DFT results

Compound	Symmetry	Case	Theory	Computed minimum vertical band gap [eV]	measured
Ga2SeTe2	No. 9	biaxial ε∥ = -1%, (010) plane	r²SCAN	1.476	unstrained Ga2SeTe2 (defect zincblende with ordered vacancy planes, F-43m): band gap = 1.22 eV (optical transmission and reflectance)
Be2KCsBr6	No. 8	-	HSE06	5.752	-